Calculated properties

formula & space group & case & method & remark & result & expt. \\
\hline
Au2 Ba1 S3 Se1 Sn1 & P1 & - & r2SCAN+rVV10 and r2SCAN & signs depend on the cell's orientation & e31 0.00 C/m2; e32 0.00 C/m2; e33 -0.01 C/m2; e34 0.02 C/m2; e35 -0.01 C/m2; e36 0.03 C/m2 & - \\
Fe2 Na2 O1 Se2 & I4/mmm & evaluated at temperature T = 300 K & r²SCAN & - & κ_ph 3.2 W/mK; κ_lat without phonon-isotope scattering 3.2 W/mK; lattice thermal conductivity at a grain size of 100 nm 2.5 W/mK; phonon thermal diffusivity D_ph 1.4 mm²/s; C_V 2.21 MJ/(m³ K); heat-capacity-weighted mean anharmonic linewidth relative to frequency (%) 2.5 & - \\
RbAuO2 & Cmcm & - & r²SCAN & - & minimum gold–oxygen bond distance d_min 2.01 Å; minimum rubidium–oxygen bond distance d_min 2.82 Å & - \\
CoGa(BO3)2 & R-3 & at 600 K & r2SCAN+U & - & κ_L,a 14 W/mK; κ_lat (b axis) 14 W/mK; lattice thermal conductivity along [001] 12 W/mK & - \\
CdBeSe2 & Cm & - & r²SCAN & - & vibrational frequency with the highest IR intensity 385 cm-1; integrated molar absorption coefficient of the strongest IR band 349 km/mol; sum of infrared (IR) band intensities 1492 km/mol; highest polar LO phonon frequency 516 cm-1 & - \\
ZrNiGe & Pnma & - & HSE06 + SOC & - & thermopower S (undoped, a direction, 300 K) 20 uV/K; thermopower S (undoped, a direction, 600 K) 21 uV/K; thermopower S (undoped, a direction, 900 K) -3 uV/K; S_b (undoped, 300 K) -19 uV/K; S_b (undoped, 600 K) -20 uV/K; S_b (undoped, 900 K) -12 uV/K & - \\
LaPdPb & P-62m & - & r²SCAN & - & plasma frequency 2.2 eV; v_F,rms 0.39 ×10⁶ m/s; logarithmic average phonon frequency ω_log 9.0 meV; λ-weighted rms phonon frequency √⟨ω²⟩ 10 meV; Eliashberg function moment 2∫ω α²F(ω) dω 20 meV²; median phonon energy weighted by α²F(ω)/ω 9.0 meV & - \\
Rb1 S2 Sc1 & R-3m & electron transport & r2SCAN + SOC & - & thermopower at 600 K for a doping level of 1e+18 cm⁻³ -663 uV/K; thermopower at 600 K for a doping level of 1e+19 cm⁻³ -465 uV/K; thermopower at 600 K for a doping level of 1e+20 cm⁻³ -271 uV/K; thermopower at 600 K for a doping level of 1e+21 cm⁻³ -108 uV/K & - \\
silicon ditelluride & I-42d & electron transport & r2SCAN + SOC & The undoped crystal's own electrons and holes change the coefficient by 10 μV/K or more up to 10¹⁸ per cm³ at 900 K, and the second set's often at heavier doping and lower temperature too. Those values hang on the gap, and on giving electrons and holes the same relaxation time. r2SCAN usually makes a gap too narrow. HSE06 gives these bands a gap of 1.35 eV & thermopower at 600 K for a doping level of 1e+18 cm⁻³ -557 uV/K; thermopower at 600 K for a doping level of 1e+19 cm⁻³ -361 uV/K; thermopower at 600 K for a doping level of 1e+20 cm⁻³ -177 uV/K; thermopower at 600 K for a doping level of 1e+21 cm⁻³ -53 uV/K & - \\
Y2AgF7 & R-3m & - & r²SCAN & - & vibrational frequency with the highest IR intensity 264 cm-1; integrated molar absorption coefficient of the strongest IR band 1144 km/mol; sum of infrared (IR) band intensities 2967 km/mol; highest polar LO phonon frequency 575 cm-1 & - \\
CsHgBr3 & P3121 & - & r2SCAN+rVV10 & - & volume per atom 35.9 Å3/atom & CsHgBr3 (P32): volume = 37.04 Å³/atom (296 K, diffraction) \\
magnesium triflate & R-3 & - & r2SCAN+rVV10 and r2SCAN & - & electron–LO-phonon coupling constant α_e 2.52; polaron binding energy for electrons 189 meV; polaron mass for electrons 1.8 m_0; Fröhlich coupling constant α for holes 10.2; average LO phonon energy 72 meV & - \\